Simulation summary

SnGeBi4Te8 in C2/m / GFN1-xTB (tight binding) / atomic volume 28.3 Å3/atom
Cs2Pt3S2Se2 in Fmm2, #42, (001) in-plane biaxial strain of -1% / PBEsol / atomic volume 27.3 Å3/atom
RbKS3 in Cmc21, #36, +3% axial strain in the [001] direction / LDA / atomic volume 26.0 Å3/atom
HfMoO5 in Pm, #6, (001) in-plane biaxial strain of -0.75% / PBEsol / atomic volume 13.3 Å3/atom
InMnF4 in P-43m / PBE (remark: not the ground state) / atomic volume 18.9 Å3/atom
SrSnZr2O6 in P4/mmm, #123 / PBE / atomic volume 14.5 Å3/atom
ordered Hf0.5Zr0.5O2 in Pc, #7, at a pressure of 5 GPa / PBE / atomic volume 11.4 Å3/atom
ZrP2S6 in Fdd2, +2.4% biaxial strain in the (100) plane / PBEsol / atomic volume 28.1 Å3/atom
Bi2O2Se in I4/mmm / r2SCAN+D4 / atomic volume 18.5 Å3/atom [experimental value: volume 18.49 Å³/atom (diffraction)]
Nb2CrMnP2 in Pmn21, #31 / PBEsol / atomic volume 13.0 Å3/atom
Ga2PAs in Pmn21, +2.4% uniaxial strain along [010] / PET-MAD-S 1.6 (machine-learned potential) / atomic volume 21.7 Å3/atom
Al / PBE / atomic volume 16.5 Å3/atom [experimental value: volume 16.41 Å³/atom (diffraction)]
ordered Sn0.5Si0.5O2 in I-4, #82 / MACE-MPA-0+D3(BJ) (machine-learned potential) / atomic volume 17.8 Å3/atom
ThCo2H2 in P6/mmm / r²SCAN / atomic volume 11.1 Å3/atom
ordered Ge1.5Si1.5N4 in C2, #5 / PET-OMAD-S (machine-learned potential) / atomic volume 10.4 Å3/atom
ZrSiO4 in F-43m / LDA / atomic volume 22.9 Å3/atom [experimental value: ZrSiO4 (I41/amd): volume 10.94 Å³/atom (diffraction)]